- rhombohedral SnGe₅N₈ (R3̄m), O_N (next to 4 Ge), 1/16 substitution: PBE+rVV10L calculated largest E_g near the Fermi energy 0.915 eV, calculated highest occupied to lowest unoccupied eigenvalue gap 0.000 eV
- monoclinic Ba₃Al₂TiO₈ (Cm): SCAN calculated largest E_g near the Fermi energy 2.601 eV, calculated highest occupied to lowest unoccupied eigenvalue gap 2.601 eV
- orthorhombic Al₄P₃As (Amm2), neutral v_P (site 2 of 2), 32-atom supercell: r²SCAN calculated largest E_g near the Fermi energy 0.862 eV, calculated highest occupied to lowest unoccupied eigenvalue gap 0.443 eV
- monoclinic In₃Ga₂Sb₂As₃ (Cm), neutral In_Ga (next to 1 As and 3 Sb), 30-atom supercell: PBE0 calculated largest E_g near the Fermi energy 0.686 eV, calculated highest occupied to lowest unoccupied eigenvalue gap 0.686 eV
- monoclinic MgSn₂GeO₄ (Pm), neutral v_O (next to 1 Ge, 2 Mg and 1 Sn), 32-atom supercell: r²SCAN+rVV10 calculated largest E_g near the Fermi energy 0.959 eV, calculated highest occupied to lowest unoccupied eigenvalue gap 0.959 eV
- B1 CsI: HSE06@PBE calculated largest E_g near the Fermi energy 4.933 eV, calculated highest occupied to lowest unoccupied eigenvalue gap 4.933 eV [measured: CsI (B2 (CsCl type), Pm-3m): band gap = 6.4 eV (at zero pressure)]
- orthorhombic HfTi₃O₈ (Cmmm), neutral v_Ti (site 2 of 2), 24-atom supercell: GGA-PBEsol (remark: doubtful: the moment doesn't fit the electron count, so bands are partly filled on this k-mesh) calculated largest E_g near the Fermi energy 2.079 eV, calculated highest occupied to lowest unoccupied eigenvalue gap 0.000 eV
- Zn2SSe (P-4m2), under +0.5% of biaxial strain in the (001) plane: SCAN calculated largest E_g near the Fermi energy 2.034 eV, calculated highest occupied to lowest unoccupied eigenvalue gap 2.034 eV
- hexagonal WMoS₂Se₂ (P6̄m2), As_S, (0001) biaxial strain ε_∥ = +1.5% (ordered-cell indexing), 12.5% As: GFN1-xTB (tight binding) calculated largest E_g near the Fermi energy 0.681 eV, calculated highest occupied to lowest unoccupied eigenvalue gap 0.000 eV [measured: WMoS2Se2 (alloy, P63/mmc): optical gap = 1.74 eV (nanostructure, UV-Vis absorbance)]
- Bi3SbSe2Te4, neutral Te vacancy (next to 1 Bi and 2 Sb) in a sheet, 20-atom cell: HSE06@PBE calculated largest E_g near the Fermi energy 0.653 eV, calculated highest occupied to lowest unoccupied eigenvalue gap 0.545 eV
- HgSnCO (R3m): PBE0 calculated largest E_g near the Fermi energy 1.018 eV, calculated highest occupied to lowest unoccupied eigenvalue gap 1.018 eV
- trigonal SnSi₂C₃ (P3m1), neutral C_Si (site 2 of 2), 54-atom supercell: mBJ calculated largest E_g near the Fermi energy 1.352 eV, calculated highest occupied to lowest unoccupied eigenvalue gap 1.352 eV
- Ta2O5 (Pmmn): HSEsol calculated largest E_g near the Fermi energy 3.499 eV, calculated highest occupied to lowest unoccupied eigenvalue gap 3.499 eV [measured: Ta2O5 (phase not stated): band gap = 3.9 eV]
- 1T-HfS₂ (P3̄m1), Sn_Hf, 1/9 substitution: r²SCAN+rVV10 calculated largest E_g near the Fermi energy 0.615 eV, calculated highest occupied to lowest unoccupied eigenvalue gap 0.615 eV [measured: HfS2 (P-3m1): band gap = 1.96 eV (n-type)]
- trigonal Mo₂STe₃ (P3m1): HSE06@PBE calculated largest E_g near the Fermi energy 0.730 eV, calculated highest occupied to lowest unoccupied eigenvalue gap 0.730 eV
- Pb2TeS (R-3m), neutral O interstitial, 28-atom cell: HSE06@PBE calculated largest E_g near the Fermi energy 0.940 eV, calculated highest occupied to lowest unoccupied eigenvalue gap 0.940 eV
- rutile TiO₂ (P4₂/mnm), neutral Oᵢ, 24-atom supercell: AM05 calculated largest E_g near the Fermi energy 2.085 eV, calculated highest occupied to lowest unoccupied eigenvalue gap 2.085 eV [measured: undoped TiO2 (rutile, P42/mnm): band gap = 3.05 eV]
- trigonal MgZn₃S₂Se₂ (P3m1), neutral Zn_Mg, 32-atom supercell: PBE+D3 calculated largest E_g near the Fermi energy 1.512 eV, calculated highest occupied to lowest unoccupied eigenvalue gap 1.512 eV
- Cd2Sn2GeO8 (P-1): GGA-PBEsol (remark: doubtful: it relaxed to a cell whose proportions differ from the given one's by over 8%) calculated largest E_g near the Fermi energy 0.780 eV, calculated highest occupied to lowest unoccupied eigenvalue gap 0.780 eV
- CdZnTe2 (P1): HSE06@PBE calculated largest E_g near the Fermi energy 1.623 eV, calculated highest occupied to lowest unoccupied eigenvalue gap 1.623 eV
- rhombohedral GeSb₂S₄ (R3m), neutral Ge_Sb (site 2 of 2), 28-atom supercell: LDA calculated largest E_g near the Fermi energy 0.309 eV, calculated highest occupied to lowest unoccupied eigenvalue gap 0.000 eV
- monoclinic MgGeO₃ (C2/m), neutral v_O (site 3 of 3), 30-atom supercell: B3LYP calculated largest E_g near the Fermi energy 3.991 eV, calculated highest occupied to lowest unoccupied eigenvalue gap 3.991 eV [measured: undoped MgGeO3 (Pbca): optical gap = 5.68 eV (polycrystal, 295 K, diffuse reflectance)]
- reidite (ZrSiO₄): HSE06@PBE calculated largest E_g near the Fermi energy 6.346 eV, calculated highest occupied to lowest unoccupied eigenvalue gap 6.346 eV [measured: ZrSiO4 (I41/amd): band gap = 7.1 eV (estimate from synchrotron-excited luminescence spectra)]
- monoclinic CuGaW₂O₈ (P2), neutral Cu_W (6-fold site), 24-atom supercell: HSE (remark: doubtful) calculated largest E_g near the Fermi energy 1.134 eV